wurtzite AlN (P6₃mc)
functional: r2SCAN+rVV10
ρ_calc: 3.28 g/cm³
energy relative to the most stable decomposition products: -1655 meV/atom
crystal binding energy relative to isolated atoms: 5.95 eV atom⁻¹
measured: density = 3.26 g/cm³ (2H), cohesive energy = 5.83 eV per atom (wurtzite)

AuIrSr₂ (111) surface (Fm3̄m)
functional: GGA-PBE
surface energy γ: 0.66 J/m^2

Be₂SrSi₂O₇ (Pmn2₁)
functional: GGA-PBEsol
E_f: -2.94 eV atom⁻¹

Li2Ca4O5 (P-3m1)
functional: r²SCAN
ε_STH − ε_VBM: 1.68 eV
EST (hole): 0.45 eV

ScLiS₂ (0001) surface (R3̄m)
functional: r²SCAN
surface energy γ: 0.46 J/m^2

AlCo₃O₆ (011̄2) surface (R3), treated as non-magnetic
functional: r²SCAN
surface energy γ: 1.87 J/m^2

Ga₄Mo₂Zr₃ (P6₃/mcm)
functional: r²SCAN
total magnetic moment per atom: 0.00 μ_B/atom

UGa₂O₆ (P3̄1m)
functional: r2SCAN+rVV10
ρ_calc: 7.89 g/cm³
energy relative to the most stable decomposition products: 19 meV/atom
crystal binding energy relative to isolated atoms: 5.85 eV atom⁻¹

Mo₂AlRbO₈ (P3̄m1)
functional: r²SCAN
high-frequency relative permittivity used in polaron modelling: 2.87

Al₂MgCl₈ (C2/c)
functional: r2SCAN+U, scaled to measurement
r2SCAN+U-derived photon energy of Mn(II) emission: 2.02 eV

Sn₃CuOs₂Nb₃ (111̄) surface (Cc)
functional: r²SCAN
remark: may be polar
surface energy γ: 2.03 J/m^2

GdOF (R-3m)
functional: r²SCAN
highest magnetic moment on any atom: 6.87 μ_B
magnetisation μ0M: 0.00 T
energy change from FM to the most stable non-FM ordering: -3 meV per magnetic atom

Al₂NaF₇ (Imma), ion: Na, by: vacancy
functional: the learned potential PET-MAD (on structures that it relaxed and DFT didn't)
sodium vacancy migration energy Em (machine-learning interatomic potential): 0.29 eV
activation energy for sodium migration in all three dimensions by the vacancy mechanism, from a machine-learned interatomic potential: 0.91 eV

ilmenite-type BiNaO₃, gap: HSE06, wavelength: 589, thickness: 500
functional: r2SCAN with independent particles and HSE06's gap, where absorption reaches 1 per μm
remark: by direct transitions alone, 0.22 eV above the indirect gap
photon energy at which the absorption coefficient reaches 1 μm⁻¹: 2.86 eV

Li-doped CuGaSe₂ (10^19 cm⁻³) grown at 800 °C with an anion share of 1 and a Cu share of 1
functional: VASP (PBEsol)
remark: a lower limit
log₁₀ solid solubility (cm⁻³): 21.50

AlCuTl₂S₃ (203̄) surface (Cm)
functional: r2SCAN+rVV10
depth of the valence band maximum below the vacuum level in semilocal DFT: 4.37 eV
electron affinity at the semilocal level: 3.77 eV

NdNi2Sb2 (Pnma), (010) surface
functional: r²SCAN
remark: on (010), C next to Ni, H to Nd and Ni
r2SCAN energy of CH₄ fragments coadsorbed on neighboring sites: 0.61 eV

4H-SiC crystal grown in hydrogen (10^−1 bar, 1700 °C, anion share 0.5) with Al incorporated at 10^17 cm⁻³ and then heat-treated at 1200 °C
functional: VASP (PBEsol with hybrid band edges)
remark: hydrogen from H2 or its compound with the anion, whichever gives it the lower chemical potential
decimal logarithm of the hole number density per cubic centimetre: 15.26
log10 of the compensating charge concentration in cm⁻³: 13.58
supersaturation expressed as a chemical potential difference: -1.59 eV

Ca₃PBrCl₂ (P4/mmm)
functional: r²SCAN
average volume per atom: 27.1 Å³/atom

CsPt2Zn2 (I4/mmm)
functional: r2SCAN+rVV10
total magnetic moment per atom: 0.00 μ_B/atom

Be₂Zn₃Te₅ (Imm2)
functional: HSE
E_f: -0.56 eV atom⁻¹

TaSiAs (001) surface (P4/nmm)
functional: r²SCAN
remark: on (001), nearest to As and Ta
ΔE‡_diss from H₂(g) (r²SCAN): 1.02 eV
H₂ dissociation TS energy (r2SCAN): 1.02 eV
r2SCAN energy of H₂ fragments coadsorbed on neighboring sites: 0.30 eV

HfSiO₄ (I4₁/amd)
functional: r2SCAN+rVV10
rigidity modulus: 116 GPa
Young modulus: 299 GPa
measured: Young's modulus = 297 GPa (powder, nanoindentation)

LaPrAl4 (F-43m)
functional: r²SCAN
remark: 4f levels left out
theoretical bandgap energy: 0.00 eV